Calculated properties

| Formula | Space group | Case | Theory | Remark | Result | measured |
|---|---|---|---|---|---|---|
| jacobsite (MnFe2O4) | - | - | HSEsol | - | clamped-ion dielectric permittivity ε(∞) 5.52 | - |
| NaCl-type SnTe | - | - | BEEF-vdW | - | heat of formation -0.29 eV per atom | formation enthalpy -60.7 kJ/mol, or -0.315 eV/atom (298 K) |
| zircon LuVO4 | - | - | PBE+U | the highest polar mode's | long-wavelength transverse optical (TO) phonon frequency 793 cm-1 | - |
| alpha-Bi2O3 | P21/c | - | LAK | - | longitudinal sound speed cl 3.11 km s⁻¹; shear wave velocity 1.78 km s⁻¹; TD 221 K | Debye temperature 316 K (α) |
| helvite (Be3Mn4Si3O12S) | - | - | vdW-DF2 | - | computed energy band gap 2.38 eV | - |
| nichromite (NiCr2O4) | - | - | DFT (LDA) | - | stiffness matrix element C33 264 GPa; stiffness matrix element C44 51.4 GPa; stiffness matrix element C66 51.4 GPa | C44 83.5 GPa (spinel) |
| rock-salt AgBr | Fm-3m | - | revPBE+D3 | - | B0 47 GPa | bulk modulus 40.5 GPa |
| Cs2HgSn3S8 | P212121 | after r2SCAN+rVV10 structural relaxation | G0W0@HSE06 | - | computed minimum direct energy gap 3.30 eV | band gap 2.72 eV (orthorhombic) |
| thenardite (Na2SO4) | Fddd | structure relaxed with r2SCAN+D4 | DFT-r2SCAN | of the electrons alone, at long wavelengths | refractive index (RI) 1.48; birefringence magnitude 0.0147 | refractive index 1.477 (at 589 nm, 293 K), size of the birefringence 0.015 (thenardite, single crystal, at 589 nm) |
| alpha-SnSe | - | - | BEEF-vdW | - | computed minimum direct energy gap 1.10 eV | smallest direct gap 1.07 eV (orthorhombic (GeS-type, Pnma), single crystal, 20 K, photoreflectance) |
| C15 CaAl2 | Fd-3m | - | optB86b-vdW | - | B0 59 GPa | bulk modulus 47 GPa |
| FeBr2 | P-3m1 | - | PET-OMATPES (a learned potential that was trained on r2SCAN), at its own relaxed structure and not DFT's | - | heat of formation -0.72 eV per atom | formation enthalpy -248.95 kJ/mol (298.15 K) |